Simulation summary

Cs2ZnF5 (space group P4/mmm) by TM (remark: doubtful: the average over energy may be far from the value at the Fermi level itself, and can even change the other way) => DOS near E_F (about ±0.4 eV) 0.556 states/eV per atom
Co3Pt2Pd2Ni (space group P-4m2) by r2SCAN => DOS near E_F (about ±0.4 eV) 0.874 states/eV per atom, spin polarisation near the Fermi level -67.93 %, largest atomic spin magnetic moment 2.229 μB
Pd6CuAs (space group C2/m), Zn substituting for Cu, 1 in 4 by r2SCAN+SOC => DOS near E_F (about ±0.4 eV) 0.641 states/eV per atom
L10 FePt (space group P4/mmm) by r2SCAN => DOS near E_F (about ±0.4 eV) 0.615 states/eV per atom, spin polarisation near the Fermi level -55.83 %, largest atomic spin magnetic moment 3.294 μB; vs lab value: ordered moment 2.8 μB (for Fe, by neutron diffraction, on a bulk sample)
Ta3Mo5 (space group I4mm), substitutional titanium on the tantalum site (Ti_Ta) (next to 8 Mo and 6 Ta), sublattice concentration 1/12 by r2SCAN+SOC => DOS near E_F (about ±0.4 eV) 0.554 states/eV per atom
FeCo3Ni3 (space group P63/m) by PBEsol => DOS near E_F (about ±0.4 eV) 0.797 states/eV per atom, spin polarisation near the Fermi level -46.81 %, largest atomic spin magnetic moment 2.643 μB
BiInNi2O6 (space group R3), substitutional tin on the bismuth site (Sn_Bi), sublattice concentration 1/4 by PBEsol => DOS near E_F (about ±0.4 eV) 0.406 states/eV per atom, spin polarisation near the Fermi level -4.88 %, total spin magnetic moment of the cell 1.926 μB, largest atomic spin magnetic moment 1.239 μB
Au2Ag2In (space group R3m) by TASK => DOS near E_F (about ±0.4 eV) 0.289 states/eV per atom
Hf4Pd (space group I4/mmm) by r2SCAN => DOS near E_F (about ±0.4 eV) 0.936 states/eV per atom
Zr3Pd3NiAs4 (space group Pm) by PBEsol => DOS near E_F (about ±0.4 eV) 0.323 states/eV per atom
NbWSi2C4 (space group P3m1), neutral Si vacancy (site 1 of 2), 32-atom cell by vdW-DF-C09 => DOS near E_F (about ±0.4 eV) 0.418 states/eV per atom
Y3ScTe8 (space group C2) by r2SCAN => DOS near E_F (about ±0.4 eV) 0.359 states/eV per atom, alloy formation enthalpy from the Immm parent compounds ScTe2 and YTe2 7.508 meV atom⁻¹
SrMg5Zn2 (space group Immm), Ag substituting for Mg (10-fold site), 1 in 15 by HISS => DOS near E_F (about ±0.4 eV) 0.408 states/eV per atom
TiMo2Ge6 (space group C222), neutral titanium-on-germanium antisite (Ti_Ge) (next to 5 Ge, 2 Mo and 3 Ti), 36-atom supercell by LDA => DOS near E_F (about ±0.4 eV) 0.411 states/eV per atom
BaGaSnSb3 (space group P21/m), neutral vacancy on the antimony sublattice (V_Sb) (next to 3 Sn), 24-atom supercell by r2SCAN => DOS near E_F (about ±0.4 eV) 0.262 states/eV per atom
LaPt4Ni (space group P-31m) by PBEsol => DOS near E_F (about ±0.4 eV) 0.753 states/eV per atom